Simulation summary

| Formula | Space group | Case | Functional | Result | experimental value |
|---|---|---|---|---|---|
| ordered Ge<sub>0.2</sub>Si<sub>0.8</sub> | Imma | In<sub>Ge</sub> defect, 1 in every 6 substituted | PBE | lattice constant a 3.911 Å; b-axis length 3.909 Å; lattice constant c 27.93 Å; mean dopant–neighbour distance over the 4 closest atoms 2.556 Å; relative change in volume per atom 1.644 % | - |
| TaWSe<sub>2</sub>Te<sub>2</sub> | P3m1 | +2% biaxial strain in the (0001) plane | rev-vdW-DF2 | lattice constant a 3.557 Å; lattice constant c 13.45 Å | - |
| LaLuN2 | P4/mmm | - | LDA | lattice constant a 3.516 Å; lattice constant c 4.974 Å; ρ 9.234 g/cm3; average nearest-neighbor distance ⟨d<sub>NN</sub>⟩ 2.486 Å; separation of the closest pair of atoms 2.486 Å | - |
| ordered In<sub>0.5</sub>Ga<sub>0.5</sub>S | P-3m1 | Zn<sub>Ga</sub> defect, 12.5% Zn-doped, under +0.75% (0001) epitaxial strain | PBE+D3(BJ) | lattice constant a 3.751 Å; lattice constant c 15.61 Å; mean dopant–neighbour distance over the 4 closest atoms 2.429 Å; relative change in volume per atom -1.215 % | - |
| HfSi<sub>3</sub>O<sub>8</sub> | P2/m | N<sub>O</sub> defect (site 2 of 4), 6.25% N doping | PBE | lattice constant a 4.385 Å; b-axis length 2.850 Å; lattice constant c 8.954 Å; mean dopant–neighbour distance over the 3 closest atoms 1.984 Å; relative change in volume per atom 0.588 % | - |
| LiCaP | P-62m | - | PBEsol | lattice constant a 6.903 Å; lattice constant c 4.104 Å; ρ 2.294 g/cm3; average nearest-neighbor distance ⟨d<sub>NN</sub>⟩ 2.735 Å; separation of the closest pair of atoms 2.621 Å | - |
| cadmium chloride (CdCl<sub>2</sub>) | - | Se<sub>Cl</sub> defect in a sheet, 1 in every 24 substituted | r2SCAN | lattice constant a 3.873 Å; vertical distance between the top and bottom atoms 2.917 Å; mean dopant–neighbour distance over the 3 closest atoms 2.688 Å; relative change in area per atom 1.182 % | - |
| gamma-alane | - | - | PBEsol | lattice constant a 5.420 Å; b-axis length 7.348 Å; lattice constant c 5.746 Å | a = 5.381, b = 7.356, c = 5.775 Å (293 K, diffraction, on the paper's own axes) |